DFT results

With DFT (PBEsol), we obtain for cubic perovskite CaCsF$_3$ (under 4 GPa pressure) a lowest zone-center optical phonon frequency (negative if imaginary) of 103.4 1/cm, an isotropic average of the lattice thermal conductivity tensor at 300 K of 2.720 W/m·K and an orientation-averaged phonon thermal conductivity at 300 K for isotopically pure material of 2.731 W/m·K. With DFT (PBEsol), we obtain for hcp Cd an electrical resistivity at 300 K of 10.1 uOhm cm. In experiments on it, the resistivity is 7.27 μΩ cm (295 K, handbook value). With r2SCAN+SOC, we obtain for TaSi$_2$C$_3$ in P3m1, trigonal an electronic density of states near the Fermi level (within about 0.2 eV) of 0.336 states/eV per atom. Calculations on rocksalt ScS in Fm-3m, cubic (under 7.5 GPa pressure) with TPSS (remark: doubtful: the cell isn't fully relaxed) yield an electronic density of states near the Fermi level (within about 0.2 eV) of 0.475 states/eV per atom and a mean Fermi velocity ⟨v$_F$⟩ of 7.921 10⁵ m/s. With GW (G0W0 from PBEsol), we obtain for KYTe2 in R-3m (on the lattice of KLaTe2) a theoretical smallest valence-to-conduction band gap at the same k-point of 3.257 eV. Calculations on 2H-SiC in P63mc with DFT (PBE) yield a volume of 10.5 Å³ per atom. When it is measured, the volume is 10.34 Å³/atom (diffraction). With optB88-vdW, we obtain for B2 RuAl in Pm-3m (+2.4% biaxial strain in the (001) plane) (remark: doubtful) a strain energy of 14.16 meV atom⁻¹. With GW (G0W0 from PBE), we obtain for B$_2$NP in P3m1, trigonal a theoretical smallest valence-to-conduction band gap at the same k-point of 1.835 eV. With r2SCAN meta-GGA, we obtain for TaVC in P3m1 a volume of 12.4 Å³ per atom. With LDA+SOC, we obtain for sphalerite-type CdSe (under 4 GPa pressure) a theoretical smallest valence-to-conduction band gap at the same k-point of 0.417 eV. In experiments on CdSe (sphalerite, F-43m) at ambient pressure, the band gap is 1.7 eV (300 K, direct). With DFT (PBE), we obtain for B3 AlP a volume of 20.9 Å³ per atom. With DFT-LDA, we obtain for niccolite (NiAs) (ε$_{biax}$ = -1% in the (11-20) plane) a volume of 13.4 Å³ per atom. Measurements on unstrained NiAs (P63/mmc) find a volume of 14.07 Å³/atom (diffraction). With PET-OMAD-S (machine-learned potential), we obtain for RhAg$_3$ in Pm-3m, cubic a ΔH$_f$ of 0.26 eV atom⁻¹. Calculations on AlB2-type ZrB$_2$ (under 10 GPa pressure) with PET-OMAD-S (machine-learned potential) yield a B$_0$ of 255 GPa. In the lab, ZrB2 (P6/mmm) at ambient pressure shows a bulk modulus of 218 GPa. With HSEsol, we obtain for tetragonal TiPbO$_3$ a theoretical smallest valence-to-conduction band gap at the same k-point of 3.670 eV. Calculations on Rh3Ni in P-6m2 with PET-OMAD-S (machine-learned potential) yield an elastic stiffness coefficient c$_{44}$ of 83.71 GPa, a Hill-averaged Poisson ratio of 0.316, an aggregate compressional wave velocity V$_P$ of 5.975 km/s, a transverse wave speed c$_T$ in a polycrystalline solid of 3.098 km/s and a Debye temperature Θ$_D$ from the average sound velocity of 441.2 K. Calculations on MoWCGe in P3m1, trigonal with MACE-MPA-0 (machine-learned potential) yield a ΔH$_f$ of 0.06 eV atom⁻¹. Calculations on ordered Sc$_{0.5}$In$_{0.5}$N in P4/mmm, tetragonal (ε$_{biax}$ = -2% in the (001) plane) with r2SCAN meta-GGA yield a theoretical bandgap energy of 1.06 eV. Calculations on Cu in Fm-3m, cubic with DFT (PBEsol) yield an electronic density of states near the Fermi level (within about 0.2 eV) of 0.298 states/eV per atom and a mean Fermi velocity ⟨v$_F$⟩ of 10.86 10⁵ m/s. Calculations on B20 AlPt in P2$_1$3, cubic with r2SCAN meta-GGA yield a volume of 14.5 Å³ per atom. Calculations on NaN3 in R-3m with DFT (PBEsol) yield a lowest zone-center optical phonon frequency (negative if imaginary) of 126.8 1/cm, an average high-frequency dielectric constant of 2.347, a long-wavelength refractive index n$_∞$ averaged over polarisation directions of 1.532 and an optical anisotropy Δn (n$_e$ − n$_o$) of 0.429. Experiment gives it an electronic permittivity of 2.2, a refractive index of 1.38 (in the basal plane) and a size of the birefringence of 0.36 (at 589 nm). Calculations on antifluorite Rb$_2$Se (under 1 GPa pressure) with DFT (PBEsol) (remark: doubtful) yield a directional harmonic mean hole mass ⟨1/m$_h$*⟩⁻¹ of 2.172 m0. With PET-OMat-S (machine-learned potential), we obtain for fluorite CdF2 in Fm-3m (+0.8% biaxial strain in the (001) plane) a volume of 13.9 Å³ per atom. When unstrained CdF2 (Fm-3m) is measured, the volume is 13.03 Å³/atom (diffraction). With HSE06+D3(BJ), we obtain for Mg$_2$SrN$_2$ in P-3m1, trigonal (ε$_{biax}$ = +0.8% in the (0001) plane) a theoretical smallest valence-to-conduction band gap at the same k-point of 2.897 eV.